Calculated properties

We ran r2SCAN+rVV10+SOC on PoY [Fm-3m] and found that its calculated E_g is 0.00 eV. When the (001) surface of YZr4N4 [I4/m] (6.8 Å film) is calculated with HISS, the calculated E_g is 0.00 eV. When the (100) surface of Ag2Se [Pnma] (10.5 Å film) is calculated with HISS (remark: doubtful: the cells may differ in a second way, such as a distortion that only some of them made, so their differences needn't come from the stated change), the calculated E_g is 1.48 eV. In the lab, bulk Ag2Se (P212121) shows a band gap of 0.2 eV (polycrystal). When Nb3Cr [C2/m] is calculated with HSE06 hybrid DFT, the calculated E_g is 0.00 eV. We ran HSE06 hybrid DFT on the (010) surface of KNa2P [Pmmn] (6.4 Å film) and found that its calculated E_g is 0.92 eV. When AlCCrTi [P-6m2] is calculated with DFT (PBEsol), the calculated E_g is 0.00 eV. We ran r2SCAN meta-GGA on the (110) surface of FeIr4Ru [Pmmm] (6.5 Å film) and found that its calculated E_g is 0.00 eV. We ran HSE06 hybrid DFT on Co6Ge4Hf [P-6m2] and found that its calculated E_g is 0.00 eV.